{"formula": "NaLi2F3", "sg": "#139", "xc": "SevenNet-l3i5 (machine-learned potential)", "C44 [GPa]": 31.81}
{"formula": "LiSbSeTe", "sg": "#156", "xc": "SevenNet-l3i5 (machine-learned potential)", "C44 [GPa]": 9.76}
{"formula": "HfGeN2", "sg": "#123", "xc": "SevenNet-0 (machine-learned potential)", "C44 [GPa]": 36.81, "Poisson's ratio (Voigt–Reuss–Hill average)": 0.365, "polycrystalline longitudinal sound velocity [km s⁻¹]": 5.723, "polycrystalline shear wave velocity [km s⁻¹]": 2.639, "elastic Debye temperature θD [K]": 388.3}
{"formula": "Ni2RhAl3", "sg": "P4/mmm", "xc": "PET-OMat-S (machine-learned potential)", "C44 [GPa]": 113.7, "Poisson's ratio (Voigt–Reuss–Hill average)": 0.298, "polycrystalline longitudinal sound velocity [km s⁻¹]": 6.397, "polycrystalline shear wave velocity [km s⁻¹]": 3.429, "elastic Debye temperature θD [K]": 490.4}
{"formula": "Ga2Al3P2As3", "sg": "#160", "xc": "MACE-MPA-0+D3(BJ) (machine-learned potential)", "C44 [GPa]": 34.11}
{"formula": "YAlGa2N4", "sg": "#160", "xc": "PET-MAD-S 1.6 (machine-learned potential)", "C44 [GPa]": 106.1, "Poisson's ratio (Voigt–Reuss–Hill average)": 0.287, "polycrystalline longitudinal sound velocity [km s⁻¹]": 7.709, "polycrystalline shear wave velocity [km s⁻¹]": 4.210, "elastic Debye temperature θD [K]": 641.2}
{"formula": "MnCoPI", "sg": "P3m1", "xc": "PET-OMat-S (machine-learned potential)", "C44 [GPa]": 6.15, "Poisson's ratio (Voigt–Reuss–Hill average)": 0.328, "polycrystalline longitudinal sound velocity [km s⁻¹]": 3.007, "polycrystalline shear wave velocity [km s⁻¹]": 1.522, "elastic Debye temperature θD [K]": 193.8}
{"formula": "Li2CdPb", "sg": "Fm-3m", "xc": "DFT-r2SCAN", "C44 [GPa]": 35.66, "Poisson's ratio (Voigt–Reuss–Hill average)": 0.294}
{"formula": "MgCd3Se2Te2", "sg": "#156", "xc": "SevenNet-0 (machine-learned potential)", "C44 [GPa]": 10.08, "Poisson's ratio (Voigt–Reuss–Hill average)": 0.371, "polycrystalline longitudinal sound velocity [km s⁻¹]": 3.220, "polycrystalline shear wave velocity [km s⁻¹]": 1.457, "elastic Debye temperature θD [K]": 153.5}
{"formula": "copper indium selenide", "sg": "#156", "xc": "PET-MAD-S 1.6 (machine-learned potential)", "C44 [GPa]": 11.16, "Poisson's ratio (Voigt–Reuss–Hill average)": 0.351, "polycrystalline longitudinal sound velocity [km s⁻¹]": 3.732, "polycrystalline shear wave velocity [km s⁻¹]": 1.789, "elastic Debye temperature θD [K]": 206.1, "expt.": "CuInSe2 (I-42d): Poisson's ratio 0.35 (polycrystal, 295 K, from pulse-echo speeds of sound), transverse speed of sound 1.982 km/s (polycrystal, 295 K, ultrasonic pulse-echo), Debye temperature 243.7 K (polycrystal, from elastic constants, pulse-echo overlap sound velocities); CuInSe2 (diamond-like, I-42d): longitudinal speed of sound 3.77 km/s (literature experiment)"}
{"formula": "tetrataenite (NiFe)", "xc": "MEAM (force field)", "C44 [GPa]": 81.33, "Poisson's ratio (Voigt–Reuss–Hill average)": 0.326, "polycrystalline longitudinal sound velocity [km s⁻¹]": 5.761, "polycrystalline shear wave velocity [km s⁻¹]": 2.930, "elastic Debye temperature θD [K]": 432.9, "expt.": "NiFe (alloy, Fm-3m): Debye temperature 419 K (from elastic constants, from low-temperature single-crystal elastic constants)"}
{"formula": "Sc3YIn2Ga3As9", "sg": "P31m", "xc": "MACE-MPA-0 (machine-learned potential)", "C44 [GPa]": 24.79}
{"formula": "HfMoCSi", "sg": "#160", "xc": "SevenNet-l3i5 (machine-learned potential)", "C44 [GPa]": 79.19, "Poisson's ratio (Voigt–Reuss–Hill average)": 0.333, "polycrystalline longitudinal sound velocity [km s⁻¹]": 5.530, "polycrystalline shear wave velocity [km s⁻¹]": 2.768, "elastic Debye temperature θD [K]": 380.3}
{"formula": "Li2TaPO6", "sg": "R3", "xc": "PET-OMat-S (machine-learned potential)", "C44 [GPa]": 160.1, "Poisson's ratio (Voigt–Reuss–Hill average)": 0.194, "polycrystalline longitudinal sound velocity [km s⁻¹]": 7.726, "polycrystalline shear wave velocity [km s⁻¹]": 4.758, "elastic Debye temperature θD [K]": 748.9}
{"formula": "α-magnesium dichloride", "xc": "PET-OMat-S+D3(BJ) (machine-learned potential)", "C44 [GPa]": 8.35, "Poisson's ratio (Voigt–Reuss–Hill average)": 0.251}
{"formula": "LiPtCdGa", "sg": "#216", "xc": "DFT-PBEsol", "C44 [GPa]": 53.09, "Poisson's ratio (Voigt–Reuss–Hill average)": 0.391}
{"formula": "Na3Fe3PdO8", "sg": "#166", "xc": "PET-OMat-S (machine-learned potential)", "remark": "not the ground state", "C44 [GPa]": 32.65, "Poisson's ratio (Voigt–Reuss–Hill average)": 0.265, "polycrystalline longitudinal sound velocity [km s⁻¹]": 6.065, "polycrystalline shear wave velocity [km s⁻¹]": 3.428, "elastic Debye temperature θD [K]": 498.9}
{"formula": "BaSrRu2O6", "sg": "#123", "xc": "SevenNet-l3i5 (machine-learned potential)", "C44 [GPa]": 63.04, "Poisson's ratio (Voigt–Reuss–Hill average)": 0.329, "polycrystalline longitudinal sound velocity [km s⁻¹]": 6.048, "polycrystalline shear wave velocity [km s⁻¹]": 3.051, "elastic Debye temperature θD [K]": 432.8}
{"formula": "NaLaZr2O6", "sg": "#123", "xc": "SevenNet-0 (machine-learned potential)", "C44 [GPa]": 52.09, "Poisson's ratio (Voigt–Reuss–Hill average)": 0.312, "polycrystalline longitudinal sound velocity [km s⁻¹]": 7.082, "polycrystalline shear wave velocity [km s⁻¹]": 3.702, "elastic Debye temperature θD [K]": 506.8}
{"formula": "Li2PtC2", "sg": "#164", "xc": "SevenNet-0 (machine-learned potential)", "C44 [GPa]": 11.88, "Poisson's ratio (Voigt–Reuss–Hill average)": 0.333}
{"formula": "HfVGe2", "sg": "#166", "xc": "PET-OMat-S (machine-learned potential)", "C44 [GPa]": 83.88, "Poisson's ratio (Voigt–Reuss–Hill average)": 0.384, "polycrystalline longitudinal sound velocity [km s⁻¹]": 4.468, "polycrystalline shear wave velocity [km s⁻¹]": 1.942, "elastic Debye temperature θD [K]": 250.3}
{"formula": "In2AlSb2As", "sg": "#156", "xc": "DFT-PBEsol", "C44 [GPa]": 21.36, "Poisson's ratio (Voigt–Reuss–Hill average)": 0.293, "empirically predicted hardness HV [GPa]": 3.613, "polycrystalline longitudinal sound velocity [km s⁻¹]": 3.962, "polycrystalline shear wave velocity [km s⁻¹]": 2.145, "elastic Debye temperature θD [K]": 227.8}
{"formula": "Al2CTe", "sg": "#160", "xc": "rev-vdW-DF2", "C44 [GPa]": 22.91}
{"formula": "Cs2GeBrI5", "sg": "#107", "xc": "PET-OMAD-S (machine-learned potential)", "C44 [GPa]": 6.44}